Calculated properties

compound & space group & system & functional & result & experiment \\
\hline
CaCo$_2$O$_4$ & Cmcm, No. 63 & -0.75% isotropic strain within the (001) plane & DFT (LDA) & a 2.875 Å; unit-cell parameter b 9.259 Å; c-axis length 9.411 Å; mass per unit volume 5.886 g/cc; avg. NN distance r$_{NN}$ 1.920 Å; minimum first-shell coordination distance d$_{min}$ of Co 1.840 Å & - \\
GeBi$_3$SbS$_7$ & P3m1, No. 156 & -1% isotropic strain within the (0001) plane & rev-vdW-DF2 & a 3.934 Å; c-axis length 21.85 Å; mass per unit volume 5.928 g/cc; avg. NN distance r$_{NN}$ 2.739 Å; minimum first-shell coordination distance d$_{min}$ of Sb 2.681 Å; largest Sb–ligand distance in the first coordination shell 2.910 Å & - \\
AlInO3 & R3c & -0.8% biaxial strain in the (0001) plane & DFT (PBEsol) & a 5.109 Å; c-axis length 13.42 Å; mass per unit volume 6.234 g/cc; avg. NN distance r$_{NN}$ 1.927 Å; minimum first-shell coordination distance d$_{min}$ of In 2.096 Å; largest In–ligand distance in the first coordination shell 2.278 Å & - \\
Ge$_2$N$_2$O & Cmc2$_1$, No. 36 & uniaxially strained by -0.5% along [001] & DFT (r2SCAN) & a 9.347 Å; unit-cell parameter b 5.784 Å; c-axis length 5.105 Å; mass per unit volume 4.556 g/cc; avg. NN distance r$_{NN}$ 1.786 Å; minimum first-shell coordination distance d$_{min}$ of N 1.821 Å & Ge2N2O (Cmc21): a = 9.312, b = 5.755, c = 5.105 Å (time-of-flight neutron diffraction, on the paper's own axes) \\
Ge$_3$Sn & P$\bar{3}$m1, No. 164 & +1.6% isotropic strain within the (0001) plane & DFT (PBEsol) & a 4.228 Å; c-axis length 13.58 Å; mass per unit volume 5.317 g/cc; avg. NN distance r$_{NN}$ 2.511 Å; minimum first-shell coordination distance d$_{min}$ of Sn 2.614 Å; largest Sn–ligand distance in the first coordination shell 2.814 Å & - \\
MoNBr & Cmmm, No. 65 & pressure: 6 GPa & DFT (PBE) & a 6.570 Å; unit-cell parameter b 9.347 Å; c-axis length 3.086 Å; mass per unit volume 6.654 g/cc; avg. NN distance r$_{NN}$ 2.174 Å & - \\
AuGa$_2$ & I4/mcm, No. 140 & - & DFT (PBE) & a 6.354 Å; c-axis length 5.558 Å; mass per unit volume 9.956 g/cc; avg. NN distance r$_{NN}$ 2.656 Å & - \\
HfV$_4$C$_3$ & P6$_3$/mmc, No. 194 & uniaxially strained by -2% along [0001] & DFT (r2SCAN) & a 2.957 Å; c-axis length 23.38 Å; mass per unit volume 7.850 g/cc; avg. NN distance r$_{NN}$ 2.147 Å; minimum first-shell coordination distance d$_{min}$ of C 1.998 Å; largest C–ligand distance in the first coordination shell 2.096 Å & - \\
Zr3CN2 & C2/m & C2/m order with 50% unlike pairs & DFT (r2SCAN) & a 10.36 Å; unit-cell parameter b 4.622 Å; c-axis length 6.557 Å; mass per unit volume 6.994 g/cc; avg. NN distance r$_{NN}$ 2.295 Å; interaxial angle β in the conventional cell 108.4 degrees & - \\
distrontium rhodate & I4/mmm, No. 139 & - & DFT (PBEsol) & a 3.871 Å; c-axis length 12.56 Å; mass per unit volume 6.038 g/cc; avg. NN distance r$_{NN}$ 2.101 Å & a = 3.85, c = 12.9 Å (K2NiF4 type, sample not phase-pure, X-ray diffraction) \\
Li4ClI3 & Cm & at 0.5 GPa & DFT (PBEsol) & a 15.66 Å; unit-cell parameter b 4.335 Å; c-axis length 7.390 Å; mass per unit volume 3.326 g/cc; avg. NN distance r$_{NN}$ 2.523 Å; average of the 4 shortest interatomic distances from the Li site 2.635 Å & - \\
Ga$_6$N$_5$P & P3m1, No. 156 & - & DFT (PBEsol) & a 3.273 Å; c-axis length 16.29 Å; mass per unit volume 5.706 g/cc; avg. NN distance r$_{NN}$ 1.979 Å; minimum first-shell coordination distance d$_{min}$ of Ga 1.940 Å; largest Ga–ligand distance in the first coordination shell 1.985 Å & - \\
CoTiPSb & P3m1, No. 156 & pressure: 2 GPa & DFT (PBEsol) & a 3.487 Å; c-axis length 5.929 Å; mass per unit volume 6.902 g/cc; avg. NN distance r$_{NN}$ 2.380 Å; average of the 7 shortest interatomic distances from the Co site 2.397 Å & - \\
Ti$_4$C$_3$N & Pm$\bar{3}$m, No. 221 & - & DFT (PBEsol) & a 4.271 Å; mass per unit volume 5.149 g/cc; avg. NN distance r$_{NN}$ 2.135 Å; minimum first-shell coordination distance d$_{min}$ of N 2.135 Å; largest N–ligand distance in the first coordination shell 2.135 Å & - \\
GeSiO$_4$ & I4$_1$md, No. 109 & - & DFT (PBEsol) & a 6.096 Å; c-axis length 5.576 Å; mass per unit volume 5.280 g/cc; avg. NN distance r$_{NN}$ 1.791 Å & - \\
Ta$_3$FeS$_6$ & P6$_3$22, No. 182 & ferromagnetic & DFT (PBE) & a 5.738 Å; c-axis length 11.68 Å; mass per unit volume 7.888 g/cc; avg. NN distance r$_{NN}$ 2.361 Å & Ta3FeS6 (ordered 2s-NbS2 superstructure, P6322): a = 5.739, c = 12.289 Å (X-ray powder diffraction) \\
Ba$_2$LaAg$_3$O$_6$ & P4/mmm, No. 123 & - & DFT (PBEsol) & a 4.093 Å; c-axis length 12.35 Å; mass per unit volume 6.689 g/cc; avg. NN distance r$_{NN}$ 2.229 Å; minimum first-shell coordination distance d$_{min}$ of Ba 2.932 Å; largest Ba–ligand distance in the first coordination shell 2.992 Å & - \\
La2TiAl3O9 & Cmmm & at 3 GPa & DFT (PBEsol) & a 5.245 Å; unit-cell parameter b 15.59 Å; c-axis length 3.709 Å; mass per unit volume 6.031 g/cc; avg. NN distance r$_{NN}$ 1.976 Å; average of the 12 shortest interatomic distances from the Ti site 2.562 Å & - \\
YMo$_4$N$_5$ & P4/mmm, No. 123 & uniaxially strained by -3% along [001] & DFT (PBEsol) & a 7.411 Å; c-axis length 3.175 Å; mass per unit volume 5.168 g/cc; avg. NN distance r$_{NN}$ 1.924 Å; minimum first-shell coordination distance d$_{min}$ of Mo 1.875 Å; largest Mo–ligand distance in the first coordination shell 1.941 Å & - \\
Hf$_2$Nb$_3$CN$_4$ & Cm, No. 8 & - & DFT (PBEsol) & a 10.45 Å; unit-cell parameter b 3.137 Å; c-axis length 7.680 Å; mass per unit volume 10.63 g/cc; avg. NN distance r$_{NN}$ 2.179 Å; interaxial angle β in the conventional cell 119.1 degrees & - \\
A15 Mo$_3$Ir & - & - & DFT (PBEsol) & a 4.937 Å; mass per unit volume 13.25 g/cc; avg. NN distance r$_{NN}$ 2.541 Å & a = 4.972 Å (Cr3Si type) \\
2H-tin(IV) sulfide & P$\bar{3}$m1, No. 164 & - & PBE+D3(BJ) & a 3.667 Å; c-axis length 5.800 Å; mass per unit volume 4.494 g/cc; avg. NN distance r$_{NN}$ 2.582 Å; minimum first-shell coordination distance d$_{min}$ of Sn 2.582 Å; largest Sn–ligand distance in the first coordination shell 2.582 Å & a = 3.647, c = 5.899 Å (2H), density 4.5 g/cm³ (berndtite, synthetic) \\
Ir$_3$Co & Cmmm, No. 65 & +2.25% isotropic strain within the (001) plane & DFT (PBEsol) & a 5.427 Å; unit-cell parameter b 7.657 Å; c-axis length 2.647 Å; mass per unit volume 19.19 g/cc; avg. NN distance r$_{NN}$ 2.647 Å; minimum first-shell coordination distance d$_{min}$ of Co 2.647 Å & - \\
B$_2$NP & P3m1, No. 156 & - & PBE+D3(BJ) & a 2.598 Å; c-axis length 14.37 Å; mass per unit volume 2.635 g/cc; avg. NN distance r$_{NN}$ 1.715 Å & - \\
Ni4SiGe3 & Pm & +1.5% uniaxial strain along [100] & DFT (PBE) & a 5.439 Å; unit-cell parameter b 3.403 Å; c-axis length 5.799 Å; mass per unit volume 7.438 g/cc; avg. NN distance r$_{NN}$ 2.344 Å; minimum first-shell coordination distance d$_{min}$ of Ge 2.351 Å & - \\
Al$_2$B$_3$N$_4$P & Cm, No. 8 & pressure: 6 GPa & rev-vdW-DF2 & a 21.55 Å; unit-cell parameter b 2.865 Å; c-axis length 3.335 Å; mass per unit volume 2.797 g/cc; avg. NN distance r$_{NN}$ 1.537 Å; minimum first-shell coordination distance d$_{min}$ of B 1.391 Å & - \\
Cd2HgF6 & P-3m1 & -1.5% biaxial strain in the (0001) plane & DFT (r2SCAN) & a 3.799 Å; c-axis length 9.670 Å; mass per unit volume 7.411 g/cc; avg. NN distance r$_{NN}$ 2.342 Å; minimum first-shell coordination distance d$_{min}$ of Cd 2.329 Å; largest Cd–ligand distance in the first coordination shell 2.377 Å & - \\
MoReS4 & P-3m1 & - & PBE+D3(BJ) & a 3.142 Å; c-axis length 23.90 Å; mass per unit volume 6.672 g/cc; avg. NN distance r$_{NN}$ 2.396 Å; minimum first-shell coordination distance d$_{min}$ of S 2.383 Å; largest S–ligand distance in the first coordination shell 2.415 Å & - \\
ScLuAl$_2$O$_6$ & Pmma, No. 51 & pressure: 6 GPa & DFT (PBE) & a 7.386 Å; unit-cell parameter b 5.132 Å; c-axis length 5.091 Å; mass per unit volume 6.365 g/cc; avg. NN distance r$_{NN}$ 1.923 Å; minimum first-shell coordination distance d$_{min}$ of O 1.859 Å & - \\
Sn6O & P-31m & - & rev-vdW-DF2 & a 6.065 Å; c-axis length 5.371 Å; mass per unit volume 7.069 g/cc; avg. NN distance r$_{NN}$ 2.486 Å & - \\
Ag6ZnSn & Pmm2 & at 2.5 GPa & DFT (r2SCAN) & a 4.688 Å; unit-cell parameter b 5.866 Å; c-axis length 5.019 Å; mass per unit volume 10.00 g/cc; avg. NN distance r$_{NN}$ 2.852 Å; minimum first-shell coordination distance d$_{min}$ of Ag 2.828 Å & - \\
Li2Fe3TaO8 & C2/m & - & PBE+U & a 10.46 Å; unit-cell parameter b 6.019 Å; c-axis length 6.098 Å; interaxial angle β in the conventional cell 124.9 degrees & - \\